## manganese metasilicate clinopyroxene
r2SCAN+U results
maximum magnetic moment on an individual atom: 4.23 μB
J<sub>s</sub>: 0.00 T
energy gain of the FM state over the most stable alternative spin configuration: -15 meV per magnetic atom

## YMnGa (space group P-62m)
r²SCAN results
remark: the magnetic order is undecided
total magnetic moment per atom: 0.00 μB per atom

## Hf<sub>3</sub>Be<sub>2</sub>Ge<sub>2</sub> (space group No. 71), spin-orbit: if heavy
Ziman's formula (on r2SCAN's electron-phonon coupling, with PBEsol's spin-orbit correction) results
r2SCAN phonon-limited temperature coefficient of resistivity α at 300 K with any correction for spin-orbit coupling: 0.387 % per K

## magnesium telluride (space group No. 225)
r2SCANh results
optical dielectric constant: 7.24
lowest optical phonon frequency at Γ: 142 cm^-1
highest Γ-point phonon frequency including LO–TO splitting: 256 cm^-1

## WC-type hafnium monosulfide (space group No. 187)
r²SCAN results
rms electron velocity at the Fermi level: 3.44 10⁵ m/s
intraband plasma frequency for a-axis polarisation: 0.93 eV
ħω_p,b: 0.93 eV
c-axis plasma frequency: 1.19 eV

## CaCu<sub>2</sub>Al (space group No. 194), compare: mixture
LDA results
DFT-LDA atomic volume: 18.01 A^3/atom
E<sub>form</sub> calculated within the LDA: -0.266 eV atom⁻¹

## LiGaWMo<sub>2</sub>O<sub>8</sub> (space group No. 36), gap: HSE06, wavelength: 633, thickness: 500
r2SCAN with independent particles and HSE06's gap, at 633 nm results
refractive index at 633 nm (for photon energies below the direct gap): 2.76
birefringence at 633 nm (if below the direct band gap): 0.827

## Hg<sub>2</sub>Mo<sub>2</sub>As<sub>3</sub>PSe<sub>4</sub> (space group No. 6)
r2SCAN+rVV10 results
ρ: 7.06 g/cm^3
signed distance to the hull of all other phases (positive above): 58 meV/atom
E<sub>coh</sub> per atom: 3.43 eV atom⁻¹

## Ag10In6P7 (space group P-4m2)
r²SCAN results
shear modulus: 25 GPa
Young's modulus: 67 GPa

## Li<sub>2</sub>BC<sub>11</sub> (space group No. 25)
r²SCAN results
calculated energy band gap: 0.00 eV

## BeI2 (space group Pna21), temperature: 300
HSE06 results
largest principal value of the lattice thermal conductivity tensor at 300 K (HSE06, phonon BTE): 1.32 W/(m K)
direction-averaged LTC in the isotopically pure limit at 300 K (phonon BTE at the HSE06 level): 1.08 W/(m K)
proportion of heat-carrying phonon scattering due to 4-phonon interactions at 300 K (Peierls-Boltzmann equation, HSE06 hybrid functional): 16.0 %
HSE06 BTE mean free path Λ<sub>50</sub> at 50% thermal conductivity accumulation at 300 K: 11.1 nm
κ<sub>L</sub> along a at 300 K (HSE06, BTE): 1.12 W/(m K)
phononic thermal conductivity κ<sub>ph</sub> parallel to the crystallographic b axis at 300 K from the BTE at the HSE06 level: 0.80 W/(m K)

## NdB3O6 (space group C2/c)
r²SCAN results
remark: 4f moments left out
total magnetic moment per atom: 0.00 μB per atom

## germanium monoselenide (space group No. 36)
r2SCAN+D4 results
total magnetic moment per atom: 0.00 μB per atom

## KPt<sub>2</sub>Zn<sub>2</sub> (space group No. 139)
r²SCAN results
total magnetic moment per atom: 0.00 μB per atom

## (101) LaRhC surface (space group No. 131)
r²SCAN results
surface energy σ: 1.43 J/m²

## pyrite-type ruthenium disulphide (space group No. 205)
r²SCAN results
average volume per atom: 14.9 A^3/atom
expt.: volume 14.72 Å³/atom (diffraction)

## Cu<sub>3</sub>O<sub>4</sub> (space group No. 14)
r2SCAN+U results
calculated energy band gap: 0.67 eV

## ordered K<sub>0.25</sub>Na<sub>0.75</sub>BaMgGaSe<sub>4</sub> (space group No. 82)
r²SCAN results
average volume per atom: 27.9 A^3/atom

## bismuth oxide fluoride (space group No. 62)
r2SCAN+D4 results
ρ: 9.39 g/cm^3
expt.: BiOF (E0_1 type, P4/nmm): density 9.1 g/cm³

## Y<sub>2</sub>Sc<sub>2</sub>Te<sub>3</sub>Se<sub>2</sub>S<sub>2</sub> (space group No. 10)
r²SCAN results
total magnetic moment per atom: 0.00 μB per atom

## Cu3Ti2O6 (space group C2/m)
r2SCAN+U results
average volume per atom: 12.6 A^3/atom

## Cd<sub>2</sub>ZnInGaAs<sub>2</sub>Se<sub>2</sub>S (space group No. 8)
r²SCAN results
average volume per atom: 25.5 A^3/atom

## Pb<sub>3</sub>GeS<sub>4</sub> (space group No. 6)
an optimally tuned hybrid with spin-orbit coupling results
calculated energy band gap: 1.29 eV

## Fe<sub>2</sub>VO<sub>5</sub> (space group No. 15)
r2SCAN+U results
remark: without LO-TO splitting
maximum zone-center phonon frequency (no LO-TO splitting): 730 cm^-1